Calculated properties

| crystal | symmetry | theory | result | lab value |
|---|---|---|---|---|
| Cs2TlYCl6 | P21/c | HSE06 | theoretical smallest valence-to-conduction band separation at the same k-point 5.30 eV; theoretical band-gap energy (incl. SOC) 4.87 eV; theoretical SOC-corrected minimum direct gap 4.92 eV | - |
| CsAu$_{3}$Te$_{2}$ (cesium gold telluride) | #164 | HSE06 | theoretical smallest valence-to-conduction band separation at the same k-point 2.70 eV; theoretical band-gap energy (incl. SOC) 2.28 eV; theoretical SOC-corrected minimum direct gap 2.39 eV | - |
| ClH$_{2}$Rb | #59 | HSE06 | theoretical smallest valence-to-conduction band separation at the same k-point 6.90 eV; theoretical band-gap energy (incl. SOC) 6.80 eV | - |
| MgCN$_{2}$ (magnesium cyanamide) | #194 | HSE06 | theoretical smallest valence-to-conduction band separation at the same k-point 5.39 eV; theoretical band-gap energy (incl. SOC) 4.96 eV | - |
| As$_{2}$CuO$_{6}$ | #136 | HSE06 | theoretical smallest valence-to-conduction band separation at the same k-point 2.34 eV | - |
| AgCsPSe$_{3}$ | #14 | HSE06 | theoretical smallest valence-to-conduction band separation at the same k-point 2.66 eV; theoretical band-gap energy (incl. SOC) 2.40 eV | band gap = 2.55 eV (powder, 295 K, diffuse reflectance) |
| C$_{29}$H$_{28}$O$_{4}$ | #82 | HSE06 | theoretical smallest valence-to-conduction band separation at the same k-point 4.82 eV; theoretical band-gap energy (incl. SOC) 4.82 eV | - |
| ordered Ba$_{0.25}$Sr$_{0.75}$S | #123 | HSE06 | theoretical smallest valence-to-conduction band separation at the same k-point 3.27 eV; theoretical band-gap energy (incl. SOC) 3.22 eV | - |
| RaBeH$_{4}$ (radium beryllium hydride) | #40 | r2SCAN | theoretical smallest valence-to-conduction band separation at the same k-point 4.16 eV; theoretical band-gap energy (incl. SOC) 4.06 eV | - |
| Rb$_{2}$AcReN$_{4}$ (rubidium actinium rhenium nitride) | #31 | HSE06 | theoretical smallest valence-to-conduction band separation at the same k-point 3.01 eV; theoretical band-gap energy (incl. SOC) 2.99 eV; theoretical SOC-corrected minimum direct gap 2.99 eV | - |
| RbAg$_{2}$VBr$_{8}$ (rubidium silver vanadium bromide) | #2 | HSE06 | theoretical smallest valence-to-conduction band separation at the same k-point 0.68 eV | - |
| α-molybdenum(VI) oxide | - | GW (G₀W₀@r2SCAN) | theoretical smallest valence-to-conduction band separation at the same k-point 4.61 eV; quasiparticle renormalization factor Z at the VBM 0.73; quasiparticle residue at the bottom of the conduction band 0.77; theoretical band-gap energy (incl. SOC) 3.64 eV; theoretical SOC-corrected minimum direct gap 4.61 eV | band gap = 2.9 eV (crystalline); MoO3 (orthorhombic alpha-MoO3, Pnma): smallest direct gap = 3.2 eV (nanostructure, diffuse reflectance spectroscopy) |
| C$_{3}$H$_{8}$N$_{4}$O$_{2}$S | #14 | HSE06 | theoretical smallest valence-to-conduction band separation at the same k-point 4.36 eV; theoretical band-gap energy (incl. SOC) 4.36 eV | - |
| Na$_{4}$BeF$_{6}$ (sodium beryllium fluoride) | #9 | HSE06 | theoretical smallest valence-to-conduction band separation at the same k-point 8.10 eV; theoretical band-gap energy (incl. SOC) 8.10 eV | - |
| ordered Sn$_{0.8}$Ge$_{0.2}$Te | #79 | HSE06 | theoretical smallest valence-to-conduction band separation at the same k-point 0.63 eV; theoretical band-gap energy (incl. SOC) 0.36 eV; theoretical SOC-corrected minimum direct gap 0.37 eV | - |
| ScInO$_{3}$ (scandium indium oxide) | #148 | GW (G₀W₀@r2SCAN) | theoretical smallest valence-to-conduction band separation at the same k-point 5.48 eV; quasiparticle renormalization factor Z at the VBM 0.77; quasiparticle residue at the bottom of the conduction band 0.83; theoretical band-gap energy (incl. SOC) 5.27 eV; theoretical SOC-corrected minimum direct gap 5.47 eV | - |
| ordered Mg$_{0.5}$Zn$_{0.5}$Se | #8 | GW (G₀W₀@r2SCAN) | theoretical smallest valence-to-conduction band separation at the same k-point 3.60 eV; quasiparticle renormalization factor Z at the VBM 0.78; quasiparticle residue at the bottom of the conduction band 0.81; theoretical band-gap energy (incl. SOC) 3.48 eV; theoretical SOC-corrected minimum direct gap 3.48 eV | - |
| Fr$_{3}$Na$_{2}$F$_{5}$ (francium sodium fluoride) | #139 | HSE06 | theoretical smallest valence-to-conduction band separation at the same k-point 6.80 eV; theoretical band-gap energy (incl. SOC) 6.26 eV; theoretical SOC-corrected minimum direct gap 6.47 eV | - |
| Y$_{2}$Ti$_{2}$O$_{7}$ (yttrium dititanate) | #36 | r2SCAN | theoretical smallest valence-to-conduction band separation at the same k-point 3.77 eV | - |
| CuS$_{2}$SrTeY | #63 | r2SCAN+rVV10 | theoretical smallest valence-to-conduction band separation at the same k-point 0.99 eV; theoretical band-gap energy (incl. SOC) 0.95 eV | - |
| NaTlCaCl$_{6}$ (sodium thallium calcium chloride) | #163 | HSE06 | theoretical smallest valence-to-conduction band separation at the same k-point 3.66 eV; theoretical band-gap energy (incl. SOC) 3.67 eV; theoretical SOC-corrected minimum direct gap 3.67 eV | - |
| Cs$_{2}$Ag$_{2}$NpSe$_{4}$ (cesium silver neptunium selenide) | #12 | r2SCAN+rVV10 | theoretical smallest valence-to-conduction band separation at the same k-point 0.85 eV; theoretical band-gap energy (incl. SOC) 0.69 eV | - |
| Bi$_{4}$NiS$_{7}$ (bismuth nickel sulfide) | #12 | HSE06 | theoretical smallest valence-to-conduction band separation at the same k-point 1.81 eV | - |
| PbCo3(P2O7)2 | P21/c | HSE06 | theoretical smallest valence-to-conduction band separation at the same k-point 4.80 eV; theoretical band-gap energy (incl. SOC) 4.78 eV | - |
| NH4PbI3 | Pnma | HSE06 | theoretical smallest valence-to-conduction band separation at the same k-point 3.18 eV; theoretical band-gap energy (incl. SOC) 2.44 eV; theoretical SOC-corrected minimum direct gap 2.46 eV | - |
| CaNb$_{2}$O$_{4}$ (calcium niobium oxide) | #57 | HSE06 | theoretical smallest valence-to-conduction band separation at the same k-point 2.35 eV; theoretical band-gap energy (incl. SOC) 2.09 eV | - |
| Cs$_{2}$FeAlSe$_{4}$ (cesium iron aluminum selenide) | #5 | HSE06 | theoretical smallest valence-to-conduction band separation at the same k-point 2.50 eV | - |
| Ac$_{2}$O$_{3}$ (actinium(III) oxide) | #164 | HSE06 | theoretical smallest valence-to-conduction band separation at the same k-point 5.21 eV; theoretical band-gap energy (incl. SOC) 4.80 eV; theoretical SOC-corrected minimum direct gap 5.16 eV | - |
| NbSbO4 | Cm | HSE06 | theoretical smallest valence-to-conduction band separation at the same k-point 4.31 eV; theoretical band-gap energy (incl. SOC) 3.57 eV; theoretical SOC-corrected minimum direct gap 4.31 eV | NbSbO4 (Pna21): band gap = 3.1 eV (powder, diffuse reflectance); NbSbO4 (Pna21): band gap = 3.12 eV (powder) |
| BrI$_{2}$Sc$_{2}$ | #12 | HSE06 | theoretical smallest valence-to-conduction band separation at the same k-point 1.24 eV; theoretical band-gap energy (incl. SOC) 0.98 eV; theoretical SOC-corrected minimum direct gap 1.23 eV | - |
| Ba2BiSbO6 | R-3 | HSE06 | theoretical smallest valence-to-conduction band separation at the same k-point 3.98 eV; theoretical band-gap energy (incl. SOC) 2.58 eV; theoretical SOC-corrected minimum direct gap 3.70 eV | - |
| FeO$_{8}$S$_{2}$ | #12 | HSE06 | theoretical smallest valence-to-conduction band separation at the same k-point 1.71 eV | - |